ordered Mg₀.₅Cd₀.₅Se (P4̄m2, no. 115), -1.5% biaxial strain in the (100) plane
functional: HSE06
theoretical Eg: 2.3 eV

Al₆P₂As₃Sb (P3m1, no. 156)
functional: optB86b-vdW
theoretical Eg: 0.5 eV

RuPb (Pm-3m), on the lattice of RuSn
functional: r²SCAN-L
theoretical Eg: 0.0 eV

YInO3 (P63/mmc)
functional: B1WC
theoretical Eg: 3.4 eV
experiment: YInO3 (P63cm): band gap = 3.8 eV (powder, diffuse reflectance edge)

wurtzite AlN (P63mc), +2.25% shear strain between [0001] and [1-100]
functional: r²SCANh
theoretical Eg: 5.7 eV
experiment: unstrained AlN (hexagonal, P63mc): band gap = 5.9 eV (293 K)

Al₂Ga₅SbAs₆ (R3m, no. 160)
functional: HISS+SOC
theoretical Eg: 0.7 eV

MgGeN₂ (R3̄m, no. 166), -1.5% biaxial strain in the (10-10) plane
functional: r2SCAN
theoretical Eg: 3.1 eV
experiment: MgGeN2 (Pna21): band gap = 4.28 eV (film, optical transmittance)

TiCu₂STe₂ (C2/m, no. 12)
functional: PBEsol
theoretical Eg: 0.0 eV